Calculated properties

When W2MoS4Se2 [Cm] is calculated with r²SCAN+D3(BJ), the mean spacing of neighbouring layers is 6.302 Å.

We ran MACE-MPA-0 (machine-learned potential) on Ti replacing Hf in Hf2CO [No. 166] (1 in 14) and found that its ΔE_sub is 0.09 eV.

Experiment gives undoped SiO2 (phase not stated) a band gap of 9.0 eV (300 K). When neutral interstitial H in α-cristobalite SiO2 [No. 96] (24-atom cell) is calculated with PBE, the calculated widest band gap in the vicinity of the Fermi level is 4.608 eV and the calculated energy gap between occupied and unoccupied states is 4.608 eV.

When the (100) surface plane of VNbO4 [No. 113] (7.1 Å film) is calculated with PBE, the surface energy is 0.87 J/m².

As measured, bulk InS (orthorhombic, Pnnm) has a smallest direct gap of 2.58 eV (single crystal, 10 K, optical absorption). We ran PBE0@PBE on a two-dimensional (2D) nanosheet of InS [No. 194] (4 layers) and found that its calculated minimum vertical band gap is 2.431 eV.

When PbCrO4 [No. 65] is calculated with PBEsol, the net magnetization is 0.33 Bohr magnetons per atom.

We ran RPBE on the (11-20) surface plane of L11 NiCu (8.6 Å film) (remark: doubtful) and found that its spin polarisation of the electronic states near the Fermi level is -53.91 %.

When the (11-20) surface of geikielite (MgTiO3) [R-3] (5.1 Å film) is calculated with PBE, the ionization potential is 6.79 eV.

In the lab, GeS (Pnma) shows a hole mass of 2.44 m_e (orthorhombic layered, along c, 77 K, ARPES). We ran rVV10 on orthorhombic GeS [Pnma] (remark: doubtful) and found that its harmonic average of the effective mass of holes over crystal directions is 0.505 m_e.

We ran r2SCAN on LaYAg2W4O16 [No. 5] (remark: doubtful: it includes the strain energy of another functional's geometry) and found that its LaAgW2O8–YAgW2O8 mixing energy (C2/m endmembers as reference) is 5.466 meV per atom.

We ran HSE06 on a sheet of tetradymite-type Sb2SeTe2 [R-3m] (2 layers) and found that its ionization potential is 4.92 eV.

When V2Si3C5 [No. 156] is calculated with PBE, the mean density of states in a window of roughly ±0.4 eV centred on E_F is 0.392 states/eV per atom, the spin polarisation of the electronic states near the Fermi level is 7.55 % and the maximum local spin moment is 0.123 Bohr magnetons.